DFT results

When Hf3S2SeTe3 (R3) is calculated with HSE06+D3(BJ), the formation energy from the elements is -1.36 eV per atom. We ran SCAN+rVV10 on TiSi3C4 (R3m) and found that its hole conductivity effective mass (directional harmonic mean) is 0.699 m_0. We ran DFT-PBEsol on Al4GeSb2Te (I-42m) and found that its Debye temperature from elastic constants is 289.0 K. As measured, SrZnO2 (Pnma) has a volume of 13.90 Å³/atom (diffraction). We ran DFT-HSE06 on strontium zinc oxide (R-3m) and found that its volume is 18.9 Å³/atom. When In2GaBP4 (Pmm2) is calculated with PET-OMAD-S (machine-learned potential), the mean phonon thermal conductivity κph at a temperature of 300 K is 18.13 W/mK and the average lattice thermal conductivity of the isotopically pure crystal at room temperature is 18.37 W/mK. When SrCaPBr (R3m) is calculated with PET-MAD-S 1.6+D3(BJ) (machine-learned potential), the lowest ω_opt(Γ) (< 0 if imaginary) is 76.40 cm^-1, the mean phonon thermal conductivity κph at a temperature of 300 K is 1.931 W/mK, the in-plane (⊥ c) lattice thermal conductivity at room temperature is 2.207 W/mK, the lattice contribution to the c-axis thermal conductivity at room temperature is 1.379 W/mK and the average lattice thermal conductivity of the isotopically pure crystal at room temperature is 1.944 W/mK. We ran r²SCAN+D3(BJ)-ATM on Na2SiS3 (Cmc21) (on the lattice of Ag2SiS3) and found that its lowest ω_opt(Γ) (< 0 if imaginary) is -36.66 cm^-1, its ⟨ε∞⟩ is 3.727 and its direction-averaged n(0) is 1.931. We ran MVS on CuAuAl2S4 (I-4) and found that its hole conductivity effective mass (directional harmonic mean) is 1.227 m_0. When ZrAl (P4/mmm) is calculated with r²SCAN+D3(BJ), the DOS near EF (about ±0.2 eV) is 0.677 states/eV per atom, the mean Fermi speed is 5.318 10⁵ m/s, the direction-averaged Drude plasma frequency is 5.498 eV, the free-carrier plasma energy in the ab plane is 5.849 eV, the Drude plasma energy ħω_p along the c axis is 4.719 eV and the mean ρ0 × λ over crystal directions is 9.741 10⁻¹⁶ Ω m². We ran TASK on ordered AlTe0.5S0.5 (C2/m) and found that its conduction-band effective mass is 0.48 m_0. When AlBAs2 (P-4m2) (-1% biaxial strain in the (001) plane) is calculated with DFT-HSE06, the calculated band gap is 1.25 eV. When HfTaAu (P4/nmm) is calculated with DFT (LDA), the volume is 17.8 Å³/atom.